formula  space group  case  method  calculated lowest direct bandgap [eV]  measured
tetragonal Sr₂BaBN₃  P4/mmm, No. 123  -  r2SCANh  0.975  -
La4N2S3  C2/c  +1.5% uniaxial strain along [010]  hybrid DFT (HSE06)  2.642  -
trigonal ordered In₀.₂₅Ga₀.₇₅Te₀.₇₅S₀.₂₅  P3m1, No. 156  at 1.5 GPa  DD-PBE0  1.133  -
orthorhombic ordered Cd₀.₂₅Zn₀.₇₅S  Amm2, No. 38  -  DFT-PBEsol  1.764  Cd0.25Zn0.75S (alloy, P63mc): band gap = 3.2 eV (film, optical absorption)